Computed values

GePtSn (space group F4̄3m); HISS; theoretical band gap 0.00 eV
As₂In₅NP₂ (space group R3m), (0001) biaxial strain, ε = -2.4%; r²SCAN50; volume 22.9 Å³ per atom
GeLaTa (space group P4/nmm); PET-OMat-S (machine-learned potential); elastic constant C44 15.54 GPa; Poisson's ratio (Hill average) 0.335
LuSc2S3 (space group P-3m1); r²SCAN+SOC; density of states within about 0.2 eV of the Fermi level 0.471 states/eV per atom
2H-SZn, under 4 GPa; PET-OMat-S (machine-learned potential); volume 19.2 Å³ per atom [experimental value: SZn (P63mc) at ambient pressure: volume 19.81 Å³/atom (diffraction)]
Hg5STe4 (space group Imm2); Stillinger-Weber (force field); bulk modulus 47 GPa
CaMoSe4 (space group I41/a), on the lattice of SrMoSe4; evGW@r²SCAN; theoretical band gap 1.49 eV
MnPt₃ (space group Pm3̄m), keeping the MnFe₃ lattice; HSE (remark: without LO-TO splitting); highest zone-center phonon frequency 268 cm⁻¹
PSe₄Y (space group P1̄); MACE-MPA-0+D3(BJ) (machine-learned potential); bulk modulus 22 GPa
PdPtSr₂ (space group R3m); HSE; bulk modulus 25 GPa
GeS₂Se₆Sn₃ (space group P3m1), (0001) biaxial strain, ε = +0.8%; DFT-LDA; energy relative to the unstrained cell 1.176 meV/atom; mean in-plane stress, positive in tension 0.935 GPa
PtAuAg2 (space group R3m); EAM (force field); volume 16.3 Å³ per atom